LAK predicts that Sn2GeSi9 (#156) (uniaxial strain ε = -1.2% along [0001]) has a D(E) averaged from about 0.4 eV below to about 0.4 eV above E_F of 0.074 states/eV per atom, a strain energy of 2.006 meV/atom and a uniaxial stress σ (positive in tension) of -2.310 GPa. PET-MAD-S 1.6+D3(BJ) (machine-learned potential) predicts that cinnabar-type HgSe has a cell volume per atom of 27 Å3/atom. Measurements on HgSe (F-43m) find a volume of 27.98 Å³/atom (diffraction). HSE06 gives Ti2CuIn (#123) a D(E) averaged from about 0.2 eV below to about 0.2 eV above E_F of 0.434 states/eV per atom and a spin polarization around the Fermi energy of 15.82 %. PBEsol gives Ag2CdSiSeTe3 (#8) a Voigt–Reuss–Hill shear modulus of 14.88 GPa, an E_VRH of 40.45 GPa, a Poisson's ratio (Voigt–Reuss–Hill average) of 0.359, a v_L (polycrystal) of 3.404 km s⁻¹ and a polycrystalline shear wave velocity of 1.594 km s⁻¹. HSE06 predicts that In2AlP2Sb (#8) (at the lattice parameters of In2AlP2As) has a theoretical E_g of 1.2 eV. PBEsol predicts that wurtzite GaAs (#186) ((11-20) in-plane biaxial strain of -1.5%) has a min. optical phonon freq. at Γ (imag. as negative) of 48.43 cm⁻¹. PBEsol gives SnHfF6 (#225) a second-order elastic constant C44 of 4.29 GPa and a Poisson's ratio (Voigt–Reuss–Hill average) of 0.371. LDA predicts that LaYNiCu (#38) has a cell volume per atom of 21 Å3/atom. PET-OMat-S (machine-learned potential) predicts that CsBeCl3 (C2/m) has a cell volume per atom of 31 Å3/atom. MACE-MPA-0 (machine-learned potential) predicts that Co9NiIr2 (P-62m) has a cell volume per atom of 12 Å3/atom. optB88-vdW gives LaPdIn2Si (Imm2) a cell volume per atom of 23 Å3/atom. PBEsol+U predicts that Sr3Zn3BiAs2H3 (#146) (at p = 5 GPa) has a cell volume per atom of 18 Å3/atom. PBEsol gives AgLaO2 (#194) an E_f of -2.0 eV atom⁻¹. PBEsol gives RuCu (#51) an incompressibility of 235 GPa. MACE-MPA-0 (machine-learned potential) gives Ag2FeSnS4 (#42) a cell volume per atom of 23 Å3/atom. As measured, Ag2FeSnS4 (I-42m) has a volume of 22.57 Å³/atom (diffraction). SCAN+rVV10 predicts that CaZnOS (P63mc) (+1.5% uniaxial strain along [11-20]) has a strain energy of 1.068 meV/atom and a uniaxial stress σ (positive in tension) of 1.432 GPa. MACE-MPA-0 (machine-learned potential) predicts that LaTaSe4 (#36) (remark: without LO-TO splitting) has a maximum zone-center phonon frequency (no LO-TO splitting) of 232 cm⁻¹. r2SCAN+rVV10 predicts that Hf2Zr2C (P-3m1) has an E_f of -0.5 eV atom⁻¹. TM gives Al4NPAs2 (#111) a theoretical E_g of 0.0 eV. r2SCAN+rVV10 gives hexagonal WSi2 (#180) a cell volume per atom of 13 Å3/atom. As measured, WSi2 (I4/mmm) has a volume of 13.48 Å³/atom (diffraction). MACE-MPA-0 (machine-learned potential) predicts that SrNiIn3 (#42) has a cell volume per atom of 25 Å3/atom. OFR2 predicts that AgMg5 (#189) has an E_f of -0.1 eV atom⁻¹. HSE03 predicts that Nb2Mo (P4/mmm) has a D(E) averaged from about 0.4 eV below to about 0.4 eV above E_F of 0.850 states/eV per atom. PBEsol gives HfZrZn2Cu2Al2 (#115) a min. optical phonon freq. at Γ (imag. as negative) of 50.33 cm⁻¹. LDA gives Sc2C (#164) ((0001) in-plane biaxial strain of -1%) a D(E) averaged from about 0.2 eV below to about 0.2 eV above E_F of 0.917 states/eV per atom and an average Fermi velocity of 2.085 10⁵ m/s. PBEsol predicts that ScAlN2 (#156) has a min. optical phonon freq. at Γ (imag. as negative) of 114.1 cm⁻¹, an average lattice thermal conductivity at 300 K of 58.37 W m-1 K-1, a κ_ph(300 K) perpendicular to the c axis of 69.36 W m-1 K-1, a c-axis κ_lat at 300 K of 36.39 W m-1 K-1 and an isotopically pure lattice thermal conductivity κ_pure at 300 K, averaged over x, y and z of 58.40 W m-1 K-1. PET-OMat-S+D3(BJ) (machine-learned potential) predicts that Ba2TcH7 (Cm) has an E_f of -0.4 eV atom⁻¹. r2SCAN+SOC gives Hf2Sn2SeS (#99) an E_f of -0.8 eV atom⁻¹. LDA gives Ag2ZnGeS4 (#7) a cell volume per atom of 20 Å3/atom. PET-OMat-S (machine-learned potential) predicts that Ta3Cr2 (I4/mmm) has a Voigt–Reuss–Hill shear modulus of 58.66 GPa, an E_VRH of 160.9 GPa, a second-order elastic constant C11 of 332.8 GPa, a second-order elastic constant C12 of 148.6 GPa, a second-order elastic constant C13 of 146.2 GPa and a second-order elastic constant C33 of 333.7 GPa. PBEsol predicts that Sc3Ti3Ru2Al4 (I4/mmm) (+2.25% shear strain between [100] and [001]) has a min. optical phonon freq. at Γ (imag. as negative) of 125.3 cm⁻¹. PBEsol predicts that Ti2GeSi (#38) has a λ of 0.218 and an electronic mean free path at T = 300 K of 8.494 nm.